Formula  Space group  System  Method  Remark  Result  experiment
GdAgOSe  P4/nmm  +4.5% biaxial strain in the (001) plane  HSE  -  largest spin moment on one atom 6.851 μB  -
ordered Hg<sub>0.5</sub>Zn<sub>0.5</sub>Te  P3m1  -  HSE  -  computed band gap 0.7 eV  -
B1 barium oxide  -  +1.5% shear deformation between [001] and [110]  HSE  doubtful  mean electron mass 0.49 m_e  unstrained BaO (phase not stated): electron mass = 0.59 m_e (600 K, Hall mobility)
Ca<sub>2</sub>Cu<sub>2</sub>ZnO<sub>2</sub>S<sub>2</sub>  I4/mmm  under biaxial strain of -1.5% in the (100) plane  r²SCAN  -  volume 14 Å³/atom  -
CuZnGa<sub>2</sub>  Cmcm  under biaxial strain of -2% in the (010) plane  HSE  -  density of states within about 0.2 eV of the Fermi level 0.241 states/eV per atom; energy relative to the unstrained cell 5.413 meV/atom; mean in-plane stress, positive in tension -2.263 GPa  -
CaLaAuSSe2  Cmcm  at 8 GPa  WC  -  computed band gap 1.2 eV  -
Ta<sub>3</sub>Nb<sub>2</sub>CN<sub>4</sub>  P3m1  -  r²SCAN  -  volume 11 Å³/atom  -
ordered Mg<sub>0.5</sub>Hg<sub>0.5</sub>S  P3m1  -  HSE  -  mean electron mass 0.16 m_e  -
MgSc<sub>2</sub>N  P6<sub>3</sub>/mmc  under biaxial strain of +1.5% in the (0001) plane  vdW-DF  -  computed band gap 0.0 eV  -
PdAuSn<sub>4</sub>  P4/mmm  -  GGA-PBEsol  -  lattice constant a 4.620 Å; lattice constant c 6.621 Å; density 9.146 g/cm³; mean distance to the nearest neighbour 2.820 Å  -
Mo<sub>2</sub>V<sub>2</sub>C<sub>3</sub>  R3m  -  PET-OMAD-S (machine-learned potential)  -  bulk modulus 275 GPa  -
manganese tetraboride  Immm  +3% shear deformation between [001] and [100]  GGA-PBEsol  -  net moment 0.1 μB/atom  -
VCo<sub>3</sub>  I4/mmm  -  MACE-MPA-0 (machine-learned potential)  -  elastic constant C44 135.3 GPa; Poisson's ratio (Hill average) 0.294; longitudinal speed of sound in a polycrystal 6.513 km/s; transverse speed of sound in a polycrystal 3.520 km/s; elastic Debye temperature 524.9 K  -
FeNi5  P-62m  -  SevenNet-0 (machine-learned potential)  without LO-TO splitting  top optical phonon 311 cm-1  -
WMnFeGa  F-43m  -  PBEsol+SOC  -  density of states within about 0.2 eV of the Fermi level 0.167 states/eV per atom  -
beta-indium monoselenide  -  -  rev-vdW-DF2  without LO-TO splitting  top optical phonon 219 cm-1  highest zone-centre phonon = 227 cm⁻¹ (micro-Raman at room temperature)
Y<sub>2</sub>S<sub>2</sub>Te  P-3m1  -  GGA-PBEsol  -  elastic constant C13 49.02 GPa; elastic constant C33 96.02 GPa; elastic constant C44 39.72 GPa; Poisson's ratio (Hill average) 0.333; longitudinal speed of sound in a polycrystal 4.558 km/s; transverse speed of sound in a polycrystal 2.279 km/s  -
NbAu  Pnma  -  r²SCAN  -  elastic Debye temperature 254.0 K  -
hafnium silicate  Cmmm  +2.4% biaxial (010) strain at constant perpendicular cell length  mBJ  -  mean electron mass 0.55 m_e  -
Ta<sub>2</sub>Nb<sub>4</sub>As<sub>3</sub>Sb<sub>3</sub>  Cm  -  SOGGA  doubtful: it includes the strain energy of another functional's geometry  energy of formation -0.4 eV/atom  -
V4FeO4  I4/m  -  r²SCAN  -  volume 10 Å³/atom  -
CoPtSe<sub>4</sub>  P2/c  -  rVV10  -  computed band gap 0.0 eV  -
Ba<sub>2</sub>Sr<sub>2</sub>SnS<sub>5</sub>  P1  P1-ordered, unlike-pair fraction 44%  vdW-DF2  doubtful: it includes the strain energy of another functional's geometry  energy relative to the Cm order -8.119 meV/atom  -
InBN2  R3m  -  GGA-PBEsol  -  hole mass (harmonic mean over directions) 0.333 m_e  -